{"compound": "ordered GaTe0.25Se0.75", "space_group": "P-3m1", "system": "P-3m1 site ordering, fraction of unlike pairs = 0%", "method": "PBE+D3(BJ)", "density [g/cm³]": 5.151, "mean distance to the nearest neighbour [Å]": 2.492, "lattice constant a [Å]": 3.856, "lattice constant c [Å]": 32.22}
{"compound": "AlBP2", "space_group": "P-3m1", "method": "PBE+D3(BJ)", "density [g/cm³]": 2.910, "mean distance to the nearest neighbour [Å]": 2.109, "lattice constant a [Å]": 3.249, "lattice constant c [Å]": 12.45, "mean distance from the P site to its 3 nearest neighbours [Å]": 2.184}
{"compound": "La2TiMnO6", "space_group": "P4/mmm", "method": "DFT (PBE)", "density [g/cm³]": 6.549, "mean distance to the nearest neighbour [Å]": 2.106, "lattice constant a [Å]": 3.942, "lattice constant c [Å]": 7.775, "mean distance from the Mn site to its 6 nearest neighbours [Å]": 1.960}
{"compound": "HfTa2C3", "space_group": "Cmcm", "method": "DFT (PBEsol)", "density [g/cm³]": 14.09, "mean distance to the nearest neighbour [Å]": 2.229, "lattice constant a [Å]": 4.490, "lattice constant b [Å]": 13.46, "lattice constant c [Å]": 4.495}
{"compound": "ZnGa2", "space_group": "P4/mmm", "method": "DFT (PBE)", "density [g/cm³]": 6.205, "mean distance to the nearest neighbour [Å]": 2.676, "lattice constant a [Å]": 2.937, "mean distance from the Zn site to its 12 nearest neighbours [Å]": 2.842}
{"compound": "Pb2ZrSnO6", "space_group": "Amm2", "method": "DFT (PBEsol)", "density [g/cm³]": 8.503, "mean distance to the nearest neighbour [Å]": 2.137, "lattice constant a [Å]": 4.127, "lattice constant b [Å]": 8.210, "lattice constant c [Å]": 8.303, "mean distance from the Sn site to its 5 nearest neighbours [Å]": 2.054}
{"compound": "Mo3Cr3Pb2", "space_group": "R32", "method": "DFT (PBEsol)", "density [g/cm³]": 11.48, "mean distance to the nearest neighbour [Å]": 2.557, "lattice constant a [Å]": 7.149, "lattice constant c [Å]": 8.413, "mean distance from the Pb site to its 12 nearest neighbours [Å]": 2.805}
{"compound": "Te2MoO9", "space_group": "Cmmm", "method": "DFT (PBEsol)", "density [g/cm³]": 4.745, "mean distance to the nearest neighbour [Å]": 1.894, "lattice constant a [Å]": 7.225, "lattice constant b [Å]": 12.69, "lattice constant c [Å]": 3.781, "mean distance from the Te site to its 6 nearest neighbours [Å]": 1.903}
{"compound": "LaCuOSe", "space_group": "P4/nmm", "method": "DFT (r2SCAN)", "density [g/cm³]": 6.816, "mean distance to the nearest neighbour [Å]": 2.441, "lattice constant a [Å]": 4.055, "lattice constant c [Å]": 8.814, "mean distance from the Se site to its 4 nearest neighbours [Å]": 2.507, "expt.": "a = 4.067, c = 8.797 Å (powder, X-ray diffraction)"}
{"compound": "Pb2Si3C3Sn2", "space_group": "R3m", "method": "DFT (LDA)", "density [g/cm³]": 7.244, "mean distance to the nearest neighbour [Å]": 2.251, "lattice constant a [Å]": 3.205, "lattice constant c [Å]": 59.70, "mean distance from the Pb site to its first shell of neighbours [Å]": 3.093}
{"compound": "ordered W0.5Mo0.5Se3", "space_group": "P2_1", "method": "DFT (PBEsol)", "density [g/cm³]": 6.326, "mean distance to the nearest neighbour [Å]": 2.388, "lattice constant a [Å]": 4.854, "lattice constant b [Å]": 9.027, "lattice constant c [Å]": 9.038, "β of the conventional cell [°]": 92.44}
{"compound": "ordered NiGe0.5Si0.5", "space_group": "Pmn2_1", "method": "DFT (PBEsol)", "density [g/cm³]": 7.264, "mean distance to the nearest neighbour [Å]": 2.296, "lattice constant a [Å]": 3.353, "lattice constant b [Å]": 5.279, "lattice constant c [Å]": 5.634, "mean distance from the Ni site to its 10 nearest neighbours [Å]": 2.508}
{"compound": "Ca2TiNbO6", "space_group": "P4/mmm", "method": "DFT (PBE)", "density [g/cm³]": 4.239, "mean distance to the nearest neighbour [Å]": 2.109, "lattice constant a [Å]": 3.959, "lattice constant c [Å]": 7.922, "mean distance from the Ca site to its 12 nearest neighbours [Å]": 2.804}
{"compound": "VSi2C2Sn", "space_group": "P3m1", "method": "rev-vdW-DF2", "density [g/cm³]": 4.978, "mean distance to the nearest neighbour [Å]": 2.052, "lattice constant a [Å]": 3.085, "lattice constant c [Å]": 20.22, "mean distance from the V site to its first shell of neighbours [Å]": 2.546}
{"compound": "PbSi3C2Ge2", "space_group": "P3m1", "method": "rev-vdW-DF2", "density [g/cm³]": 5.734, "mean distance to the nearest neighbour [Å]": 2.162, "lattice constant a [Å]": 3.194, "lattice constant c [Å]": 15.10, "mean distance from the Pb site to its first shell of neighbours [Å]": 2.461}
{"compound": "ZnHfTa2O8", "space_group": "P2", "method": "DFT (PBE)", "density [g/cm³]": 8.515, "mean distance to the nearest neighbour [Å]": 1.964, "lattice constant a [Å]": 4.817, "lattice constant b [Å]": 5.799, "lattice constant c [Å]": 5.123, "β of the conventional cell [°]": 90.97}
{"compound": "Ag2CuIn", "space_group": "P3m1", "method": "DFT (PBE)", "density [g/cm³]": 9.101, "mean distance to the nearest neighbour [Å]": 2.798, "lattice constant a [Å]": 3.011, "lattice constant c [Å]": 9.156, "mean distance from the In site to its 12 nearest neighbours [Å]": 2.965}
{"compound": "ordered InGa0.5Al0.5S3", "space_group": "Cm", "method": "DFT (PBE)", "density [g/cm³]": 3.971, "mean distance to the nearest neighbour [Å]": 2.413, "lattice constant a [Å]": 15.87, "lattice constant b [Å]": 3.789, "lattice constant c [Å]": 7.392, "β of the conventional cell [°]": 102.6}
{"compound": "WPt", "space_group": "R-3m", "method": "DFT (PBEsol)", "density [g/cm³]": 20.68, "mean distance to the nearest neighbour [Å]": 2.773, "lattice constant a [Å]": 2.773, "lattice constant c [Å]": 13.71, "mean distance from the Pt site to its 12 nearest neighbours [Å]": 2.781}
{"compound": "WP", "space_group": "P-6m2", "method": "DFT (PBEsol)", "density [g/cm³]": 12.49, "mean distance to the nearest neighbour [Å]": 2.448, "lattice constant a [Å]": 3.214, "lattice constant c [Å]": 3.192, "mean distance from the W site to its 6 nearest neighbours [Å]": 2.448, "expt.": "WP (MnP-type, Pnma): density = 12.3 g/cm³"}
{"compound": "PbSc2TiO6", "space_group": "R32", "method": "DFT (r2SCAN)", "density [g/cm³]": 5.713, "mean distance to the nearest neighbour [Å]": 1.975, "lattice constant a [Å]": 5.584, "lattice constant c [Å]": 14.24, "mean distance from the Pb site to its 3 nearest neighbours [Å]": 2.377}
{"compound": "ordered CuBr0.5I0.5", "space_group": "P3m1", "method": "DFT (PBEsol)", "density [g/cm³]": 5.764, "mean distance to the nearest neighbour [Å]": 2.464, "lattice constant a [Å]": 4.078, "lattice constant c [Å]": 6.680, "mean distance from the Br site to its 4 nearest neighbours [Å]": 2.461}
{"compound": "KTiOTe", "space_group": "Pmm2", "method": "DFT (PBE)", "density [g/cm³]": 3.486, "mean distance to the nearest neighbour [Å]": 2.345, "lattice constant a [Å]": 3.613, "lattice constant b [Å]": 4.808, "lattice constant c [Å]": 6.323, "mean distance from the Te site to its 2 nearest neighbours [Å]": 2.739}
{"compound": "VHfTaC3", "space_group": "P-3m1", "system": "P-3m1 site ordering, fraction of unlike pairs = 17%", "method": "DFT (PBE)", "density [g/cm³]": 11.27, "mean distance to the nearest neighbour [Å]": 2.201, "lattice constant a [Å]": 3.154, "lattice constant c [Å]": 30.53}
{"compound": "Na3ScF6", "space_group": "Fm-3m", "method": "DFT (r2SCAN)", "density [g/cm³]": 2.662, "mean distance to the nearest neighbour [Å]": 2.199, "lattice constant a [Å]": 8.285, "mean distance from the Sc site to its 6 nearest neighbours [Å]": 1.998, "expt.": "Na3ScF6 (β, P21/c): density = 2.87 g/cm³ (X-ray density, X-ray diffraction)"}
{"compound": "Hg2Mg4Se5Te", "space_group": "P3m1", "method": "DFT (r2SCAN)", "density [g/cm³]": 4.987, "mean distance to the nearest neighbour [Å]": 2.619, "lattice constant a [Å]": 4.325, "lattice constant c [Å]": 20.99, "mean distance from the Mg site to its 4 nearest neighbours [Å]": 2.611}
{"compound": "BaSrZr2O6", "space_group": "P4/mmm", "method": "DFT (PBEsol)", "density [g/cm³]": 5.815, "mean distance to the nearest neighbour [Å]": 2.243, "lattice constant a [Å]": 4.158, "lattice constant c [Å]": 8.315, "mean distance from the Zr site to its 6 nearest neighbours [Å]": 2.079}
{"compound": "GeY2O4", "space_group": "I4/mmm", "method": "DFT (r2SCAN)", "density [g/cm³]": 5.649, "mean distance to the nearest neighbour [Å]": 2.037, "lattice constant a [Å]": 3.899, "lattice constant c [Å]": 12.16, "mean distance from the Ge site to its 6 nearest neighbours [Å]": 2.029}
{"compound": "KInP2Te7", "space_group": "C2", "method": "DFT (PBEsol)", "density [g/cm³]": 4.993, "mean distance to the nearest neighbour [Å]": 2.659, "lattice constant a [Å]": 10.46, "lattice constant b [Å]": 11.14, "lattice constant c [Å]": 6.496, "β of the conventional cell [°]": 102.8}
{"compound": "WSi", "space_group": "Cmmm", "method": "DFT (PBEsol)", "density [g/cm³]": 12.35, "mean distance to the nearest neighbour [Å]": 2.537, "lattice constant a [Å]": 3.226, "lattice constant b [Å]": 4.510, "lattice constant c [Å]": 3.917, "mean distance from the W site to its 12 nearest neighbours [Å]": 2.765}
{"compound": "ordered Sc0.5Al0.5YN2", "space_group": "P-42m", "method": "DFT (PBE)", "density [g/cm³]": 4.155, "mean distance to the nearest neighbour [Å]": 2.069, "lattice constant a [Å]": 5.006, "lattice constant c [Å]": 4.878, "mean distance from the Y site to its 4 nearest neighbours [Å]": 2.251}
{"compound": "WRuP2Cl2", "space_group": "P-6m2", "method": "rev-vdW-DF2", "density [g/cm³]": 6.606, "mean distance to the nearest neighbour [Å]": 2.473, "lattice constant a [Å]": 3.021, "lattice constant c [Å]": 13.28, "mean distance from the Ru site to its 6 nearest neighbours [Å]": 2.404}